DFT results

formula, space group, case, theory, remark, result, measured
ordered NaHgTe0.5Se0.5, C2/m, -, LDA, doubtful: it includes the strain energy of another functional's geometry, energy of formation -0.5 eV/atom, -
rhombohedral BaBiO3, -, -, r2SCAN+rVV10, -, volume 16 Å³/atom, volume = 16.58 Å³/atom (diffraction)
CoNi, Pm-3m, -, PBEsol, -, energy of formation 0.2 eV/atom, -
InPbS3, P-31m, -, r2SCAN+D3(BJ), without LO-TO splitting, top optical phonon 320 cm-1, -
Zr2Sn, I4/mcm, -, MS0, -, density of states within about 0.2 eV of the Fermi level 0.441 states/eV per atom, -
Sr2BaAl, P4mm, -, AM05, -, lowest optical phonon at the zone centre (negative if imaginary) 60.50 cm⁻¹, -
ordered In0.5Al0.5BN2, Pm, -, PET-OMAD-S (machine-learned potential), without LO-TO splitting, top optical phonon 1072 cm-1, -
Tl3ClBr2, Immm, -, r²SCAN, -, volume 36 Å³/atom, -
AlGaSSe2, R3m, -, HSE06+D3, -, volume 22 Å³/atom, -
AlVO4, F-43m, -, LDA, -, Poisson's ratio (Hill average) 0.398; longitudinal speed of sound in a polycrystal 8.299 km/s; transverse speed of sound in a polycrystal 3.421 km/s; elastic Debye temperature 420.4 K, -
rhombohedral BaTiO3, R3m, +0.75% uniaxial strain along [11-20], optB86b-vdW, -, volume 13 Å³/atom, unstrained BaTiO3 (R3m): volume = 12.83 Å³/atom (diffraction)
Y6AgAu3In2, I4mm, -, PBEsol, -, volume 24 Å³/atom, -